Li4RhO4 in I4/m
functional: GGA-PBEsol
minimum optical phonon frequency ω_min at the Γ point (imaginary modes negative): 176.6 cm^-1

SnBr2I2 in C2/c, at 1 GPa
functional: DFT-LDA
remark: doubtful
electron effective mass m*: 0.66 m0

TaMoAuAl5 in Pmm2, +1% biaxial strain in the (100) plane
functional: vdW-DF-cx
average DOS within approximately ±0.2 eV of the Fermi level: 0.299 states/eV per atom

VS in Fm-3m
functional: r²SCAN
remark: not the ground state
maximum spin magnetic moment on a single atom: 2.654 μ_B

3R-CuAlO2, -1% uniaxial strain along [0001]
functional: PBEsol+DMFT
largest long-lived d-shell local moment in the paramagnetic state: 0.007 μ_B
largest instantaneous d-shell moment m_inst: 0.369 μ_B

Sr3Al2In4 in C2/m
functional: AM05
remark: doubtful: it includes the strain energy of another functional's geometry
formation energy from the elements: -0.40 eV atom⁻¹

Sn3O4 in P2_1/c, +1.5% uniaxial strain along [001], other dimensions held
functional: DFT-LDA
calculated band gap: 1.82 eV
lab value: Sn3O4 (P21/c): band gap 2.46 eV (powder, nanostructure, UV-vis diffuse reflectance)

CdSnSi2O7 in C2
functional: GGA-PBEsol
volume per atom: 12.0 Å3/atom

RaCrS2 in P4/nmm, spins alternating (110) planes
functional: r²SCAN
maximum spin magnetic moment on a single atom: 3.369 μ_B
ΔE vs. ferromagnetic start: 96.93 meV per Cr atom

KBaAs in P-62m
functional: MS-B86bl
formation energy from the elements: -0.74 eV atom⁻¹

Ru5Al3 in Cmmm, on the lattice of Ni5Al3
functional: GGA-PBEsol
average DOS within approximately ±0.2 eV of the Fermi level: 1.038 states/eV per atom

TiMo5Ir2 in P-4m2, +4.5% uniaxial strain along [100]
functional: vdW-DF-C09
average DOS within approximately ±0.2 eV of the Fermi level: 1.089 states/eV per atom

Ta3NbO10 in Cm
functional: GW (G0W0@r2SCAN)
calculated band gap: 3.26 eV

Cs3Na6SbAs2O12 in I222, +3% shear strain between [010] and [001]
functional: r²SCAN
energy relative to the unstrained structure: 0.760 meV atom⁻¹
shear stress τ: 0.468 GPa

In5GaAl2Sb8 in Cm
functional: GGA-PBEsol
cell length a: 12.83 angstrom
length of lattice vector b: 10.71 angstrom
lattice parameter c: 6.672 angstrom
ρ: 6.883 g cm⁻³
average distance from each atom to its closest neighbor: 2.920 angstrom
interaxial angle β in the conventional cell: 118.3 °

Sn2H2Cl4 in P21/c, -1% biaxial strain in the (001) plane
functional: r2SCAN+rVV10
longest Cl bond length in the first coordination shell: 2.356 angstrom

Nb3TiC2Ge2 in P3m1
functional: rMS-RPBEl
formation energy from the elements: -0.67 eV atom⁻¹

C18H14N2O2Te2 in P2_1/c
functional: rVV10
compression modulus: 16 GPa

Hf2TiTe6 in C2/m, -2% biaxial strain in the (100) plane
functional: r2SCAN+D3(BJ)
cell length a: 18.09 angstrom
length of lattice vector b: 3.820 angstrom
lattice parameter c: 8.111 angstrom
ρ: 7.272 g cm⁻³
average distance from each atom to its closest neighbor: 2.816 angstrom
smallest first-neighbour distance of titanium: 2.782 angstrom

Y2TaN3O in Immm
functional: HISS
volume per atom: 13.4 Å3/atom

NiCO5 in P1, spins up-down-up-down
functional: rVV10
maximum spin magnetic moment on a single atom: 1.150 μ_B
ΔE with respect to the FM-start solution: 0.675 meV per Ni atom

KLiNb2Se6 in R3
functional: GGA-PBEsol
formation energy from the elements: -0.85 eV atom⁻¹

AlIn3N3As in Pm
functional: r2SCAN+rVV10
volume per atom: 16.5 Å3/atom

Cd3MgS2Te2 in Pmm2, -1.6% biaxial strain in the (100) plane
functional: BLYP+D3
calculated band gap: 0.87 eV